First-principles data

uraninite (UO2) | GGA-PBEsol | spin moment of uranium: 1.62 Bohr magnetons; vs lab value: ordered moment 1.74 μB (fluorite, for U, 5 K)
USi2 (I41/amd) | B3LYP | spin moment of uranium: 2.36 Bohr magnetons
tetragonal U3Si | r2SCANh | spin moment of uranium: 1.21 Bohr magnetons